Computed values

Calculations on SrCu (Pm-3m) with HSE yield a computed band gap of 0.0 eV.

Calculations on MnPd₁₀ (C2/m) with PET-OMat-S (machine-learned potential) yield a G_H of 47.05 GPa, a VRH Young's modulus of 126.4 GPa, a ν_VRH of 0.343, an isotropic aggregate V_P of 4.208 km/s, a polycrystalline transverse sound velocity of 2.057 km/s and a θ_D from elastic constants of 277.7 K.

Calculations on ZnPbSeTe (P3m1) with r²SCAN yield a directional harmonic mean hole mass ⟨1/m_h*⟩⁻¹ of 0.361 m₀.

Calculations on Sc₂TiSbO₆ (R3) with r²SCAN (remark: doubtful) yield a m_e* of 3.21 m₀.

With HSE, we obtain for Mg₂ZnSe₂Te (I-4m2) (under +2.25% shear between [100] and [001]) a computed minimum direct energy gap of 2.581 eV, a strain-induced change in total energy of 0.980 meV atom⁻¹ and a τ of 0.514 GPa.

With HSE, we obtain for Sc₃Ag₃VTe₈ (R-3m) (under 6 GPa) a computed band gap of 0.0 eV.

With r²SCAN, we obtain for BaSrCu₂Si₂ (P-6m2) (in the BaSrAu₂Si₂ lattice) an average nearest-neighbour interatomic distance of 2.811 angstrom and a mean bond length between the Cu site and its 3 nearest neighbours of 2.488 angstrom.

Calculations on NaMgSb (P4/nmm) with GW (G0W0 from LDA) yield a computed band gap of 1.6 eV.

With HSE06+D3, we obtain for AsN₉ (R-3) (in the SbN₉ lattice) a m_e* of 6.88 m₀.

With r²SCAN, we obtain for CoNi₁₂Ga₃ (P4/mmm) a formation energy of -0.2 eV per atom.

Calculations on NaCa₃Ta₄N₈ (R-3m) (+1.5% uniaxial deformation along [11-20], cell otherwise fixed) with r²SCAN yield a density of states N(E) averaged over approximately E_F ± 0.4 eV of 0.303 states/eV per atom, a strain-induced change in total energy of 3.378 meV atom⁻¹ and a uniaxial tensile stress (negative in compression) of 6.187 GPa.

With HSE06+D3, we obtain for fcc Ar (Fm-3m) (-0.8% biaxial strain in the (111) plane) a lattice parameter along the a axis of 5.521 angstrom, a mass density of 1.577 g/cm³, an average nearest-neighbour interatomic distance of 3.887 angstrom, a shortest Ar nearest-neighbour distance of 3.887 angstrom, a d_max from Ar to its first coordination shell of 3.922 angstrom and a lattice strain Δd/d_0 of the (111) planes of 0.538 %. As measured, unstrained Ar (fcc, Fm-3m) has a = 5.31 Å (lower-temperature entry of two). As measured, unstrained Ar (solid, Fm-3m) has a density of 1.67 g/cm³.

Calculations on CdLi₄As₂ (R-3m) with PET-OMAD-S (machine-learned potential) yield a V/N of 17 Å³/atom.

Calculations on C₅H₄N₂O₂ (P2₁/m) (ε_[010] = -3%, uniaxial) with DD-RSH-CAM yield a computed minimum direct energy gap of 6.513 eV.

Calculations on Sc2HfIn (P4/mmm) with WC yield a θ_D from elastic constants of 293.8 K.

Calculations on CsAlS₂ (C2/c) (ε_[010] = -2.25%, uniaxial) with evGW0@r²SCAN yield a computed band gap of 5.7 eV.

With vdW-DF-cx, we obtain for GaSb₂Se (R3m) (under +1.8% shear between [0001] and [11-20]) a density of states N(E) averaged over approximately E_F ± 0.2 eV of 0.427 states/eV per atom, an average v_F of 6.317 10⁵ m/s, a strain-induced change in total energy of 0.019 meV atom⁻¹ and a τ of 0.064 GPa.

Calculations on PdAu₆Sn (I4/mmm) with PET-OMat-S (machine-learned potential) yield a bulk modulus B of 125 GPa.

With GGA-PBEsol, we obtain for In₄BiSe₃ (I4/mmm) a V/N of 26 Å³/atom.

With GGA-PBEsol, we obtain for Sn₂ZrGe₃Se₁₂ (P1) (remark: doubtful) a directional harmonic mean hole mass ⟨1/m_h*⟩⁻¹ of 1.898 m₀.

Calculations on indium fluoride (R-3c) (-3% (0001) biaxial strain) with GGA-PBEsol (remark: doubtful: the pseudopotential, basis or grid may have caused an error) yield a V/N of 14 Å³/atom. In the lab, unstrained InF3 (R-3c) shows a volume of 15.19 Å³/atom (diffraction).

With DD-RSH-CAM, we obtain for Y3Sc3In2N8 (P2/m) a computed band gap of 1.9 eV.

Calculations on PtAgCuAl (Pmmm) with LDA yield a density of states N(E) averaged over approximately E_F ± 0.2 eV of 0.377 states/eV per atom and an average v_F of 7.005 10⁵ m/s.

With GGA-PBEsol, we obtain for Hg4MgSe4Te (Imm2) a computed band gap of 0.0 eV.